Simulation summary

Task: estimate the GW (G₀W₀@PBE) result for zinc-blende GaP [F-43m].
Answer: calculated lowest direct band-gap energy E_dir 2.774 eV
Measurements on it find a smallest direct gap of 2.88 eV.

Task: estimate the revPBE result for cubic Nb3Sn.
Answer: formation energy from the elements -0.13 eV atom⁻¹
Experimentally, NbSn0.3333 (alloy, Pm-3n) has a formation enthalpy of -21.59 kJ/mol, or -0.1678 eV/atom (298 K, Knudsen effusion mass spectrometry at high temperature).

Q: What does HSE06@PBE give for rock-salt NaBr [Fm-3m] ((111) plane strained biaxially by +2%)?
A: The calculated lowest direct band-gap energy E_dir is 5.132 eV.
Measurements on unstrained NaBr (Fm-3m) find a band gap of 7.4 eV.

Q: What does PBEsol give for cubic AlAs (under 1 GPa) (remark: without LO-TO splitting)?
A: The highest-frequency Γ mode without LO–TO splitting is 359 cm⁻¹.
In experiments on AlAs (zinc blende, F-43m) at ambient pressure, the highest zone-centre phonon is 363 cm⁻¹ (Raman).